Calculated properties

| crystal | symmetry | system | experiment | method | computed smallest direct gap [eV] |
|---|---|---|---|---|---|
| ordered Mg₀.₅Zn₀.₅O (001) surface | #141 | 6.4 Å film | Mg0.5Zn0.5O (alloy, P63mc): band gap 4.5 eV (film) | HSEsol | 4.285 |
| ordered Ga₀.₅Al₀.₅N (100) surface | #33 | 8.2 Å film | - | WC | 2.269 |
| CdCN₂ (110) surface | #122 | 13.8 Å film | - | DFT (PBEsol) | 2.621 |
| ordered InP₀.₈As₀.₂ (100) surface | #82 | 18.7 Å film | - | DFT (PBEsol) | 0.984 |
| Zn₃SSeTe (100) surface | #44 | 4.0 Å film | - | HSE06@PBE | 2.822 |
| TaO₂ (001) surface | #14 | 5.1 Å film | TaO2 (P42/mnm): band gap 0.3 eV (film, spectroscopic ellipsometry) | SG4 | 0.936 |
| BaSiF₆ (110) surface | #225 | 12.1 Å film | - | DFT-LDA | 5.079 |
| Ag₂CdSiS₃Te (010) surface | #8 | 15.7 Å film | - | DFT (PBEsol) | 1.324 |
| HfSeTe | #11 | 2D slab, 1 layer | - | r²SCAN+D3(BJ) | 0.426 |
| InGaAlP₃ (110) surface | #36 | 3.9 Å film | - | HISS | 3.440 |
| BaMgBiF | P4/nmm | (100) surface, 9.3 Å film | bulk BaMgBiF (LaOAgS-type (1111) tetragonal, P4/nmm): band gap 0.9 eV (powder, diffuse reflectance) | DFT (r2SCAN) | 1.159 |
| Al₂Te₃ | #9 | - | Al2Te3 (hexagonal, P63mc): band gap 2.3 eV | rev-vdW-DF2 | 1.612 |